Pd4Se3S5 in R3 (+3% biaxial strain in the (10-10) plane, other dimensions held) was studied in r2SCAN (remark: doubtful), where its E_strain equals 19.48 meV per atom.

the lutetium yttrium aluminum oxide LuYAl2O6 in R32 (+2% biaxial strain in the (0001) plane) was studied in PBE (remark: doubtful), where its E_strain equals 11.59 meV per atom.

the molybdenum ruthenium cobalt silicide Mo2RuCoSi2 in Pmmm was studied in PBE, where its electronic density of states near the Fermi level (within about 0.2 eV) equals 0.667 states/eV per atom.

cubic ReO3 in Pm-3m (+2% uniaxial strain along [001]) was studied in LDA, where its mean atomic volume equals 13 Å3/atom. Measurements on unstrained ReO3 (Pm-3m) find a volume of 13.02 Å³/atom (diffraction).

Within EAM (force field), Ti2TaAl3 in Pmmm (+2% biaxial strain in the (100) plane) (remark: doubtful: it relaxed to a cell whose proportions differ from the given one's by over 8%) is found to have a mean atomic volume of 18 Å3/atom.

Within PBEsol+D3(BJ), tetragonal LaOCl in P4/nmm (+4.5% biaxial strain in the (100) plane, other dimensions held) is found to have a calculated band gap E_g of 4.2 eV.

ZrSiC2 in P3m1 was studied in GW (G0W0@PBE), where its calculated band gap E_g equals 1.5 eV.

LuLaFe4 intermetallic in F-43m was studied in PET-OMat-S (machine-learned potential), where its incompressibility equals 76 GPa.

Within r2SCAN, Fe3Co3B4O12 in R3 is found to have a maximum local spin moment of 3.600 Bohr magnetons.

Within PBEsol, Al6P5As in P-4m2 (remark: without LO-TO splitting) is found to have a highest phonon wavenumber at q = 0 (without LO–TO splitting) of 472 cm-1.

Within PBE, the indium gallium aluminum phosphide InGa2AlP4 in Pm (+0.5% biaxial strain in the (010) plane) is found to have a mean atomic volume of 22 Å3/atom.

the tin tungsten oxide SnWO5 in Pm was studied in PBE, where its calculated smallest direct gap equals 0.925 eV.